First-principles data

Task: estimate the DFT-LDA result for FeBe5 (F-43m, #216) (FM spin arrangement).
Answer: density of states N(E) averaged over approximately EF ± 0.4 eV 0.567 states/eV per atom, degree of spin polarisation around EF -46.22 % and maximum local spin moment 1.187 Bohr magnetons

Q: What does DFT (PBEsol) give for SnCdBeO4 (I-4, #82)?
A: The calculated band gap is 1.52 eV.

Task: estimate the GW (G0W0@r²SCAN) result for Ba3Ga3Si2SbO14 (P321).
Answer: calculated minimum direct band gap 6.135 eV and median optical transition energy 13.31 eV

Task: estimate the MACE-MPA-0 (machine-learned potential) result for Mo6Ti7 (R-3m, #166) (+1.5% (0001) biaxial strain, out-of-plane dimension fixed).
Answer: strain energy 8.264 meV/atom and average in-plane normal stress (+ tensile, − compressive) 4.979 GPa

Q: What does MS-PBEl give for Na3SbF6 (R3, #146)?
A: The average electron effective mass is 1.20 m_0.

Q: What does DFT (PBEsol) give for Sc2CdO4 (P-42m, #111)?
A: The second-order elastic constant C13 is 63.29 GPa, the second-order elastic constant C33 is 84.34 GPa, the second-order elastic constant C44 is 27.66 GPa and the Poisson's ratio (Voigt–Reuss–Hill average) is 0.369.

Task: estimate the r2SCAN meta-GGA result for β-O (R-3m, #166).
Answer: magnetic moment per atom 1.00 μB/atom

Task: estimate the WC result for Au2Rh2Ca4CN (I4/mmm, #139).
Answer: atomic volume 18.9 Å³/atom

Q: What does HSE06+D3(BJ) give for ZrTi2SeTe5 (P3m1, #156) (in the Hf2ZrSeTe5 lattice)?
A: The density of states N(E) averaged over approximately EF ± 0.2 eV is 0.179 states/eV per atom.

Task: estimate the r2SCAN meta-GGA result for Pd2Pt2Ba2P3 (I-4m2, #119).
Answer: density of states N(E) averaged over approximately EF ± 0.2 eV 0.385 states/eV per atom, G_Hill 43.37 GPa, Young's modulus (Voigt–Reuss–Hill average) 114.7 GPa, second-order elastic constant C11 153.2 GPa, second-order elastic constant C12 85.16 GPa and second-order elastic constant C13 77.90 GPa

Task: estimate the r2SCAN meta-GGA result for Al2O3 (C2/m).
Answer: Al-site bond distance averaged over the first neighbor shell 1.996 Å

Q: What does DFT (PBEsol) give for TaWMoCo5 (Amm2)?
A: The lowest ω_opt(Γ) (< 0 if imaginary) is 81.06 cm⁻¹.

Experimentally, CaFe2Si2 (I4/mmm) at ambient pressure has a = 3.939 Å (powder X-ray diffraction).
Q: What does r2SCAN meta-GGA give for CaFe2Si2 (I4/mmm) (at 2 GPa)?
A: The unit cell dimension a is 3.837 Å, the unit-cell edge length c is 10.43 Å, the density ρ is 4.498 g/cm^3, the nearest-neighbor distance averaged over all atoms is 2.482 Å and the average nearest-neighbor distance at the 4-coordinate Si site is 2.358 Å.

Q: What does AM05 give for AgTa (Pm-3m, #221) (in the TaRu lattice)?
A: The R(589 nm) is 59.60 %, the index of refraction n for 589 nm light is 2.231, the imaginary part of the refractive index at 589 nm is 3.413, the index of refraction n for 193 nm light is 2.351 and the imaginary part of the refractive index at 193 nm is 2.319.

Task: estimate the HLE16 result for PdZrHfS6 (P1, #1) ((010) biaxial strain, ε = -1%) (remark: doubtful).
Answer: average electron effective mass 0.86 m_0

Task: estimate the SevenNet-l3i5 (machine-learned potential) result for Cu3Si2GeP6 (C2).
Answer: atomic volume 18.4 Å³/atom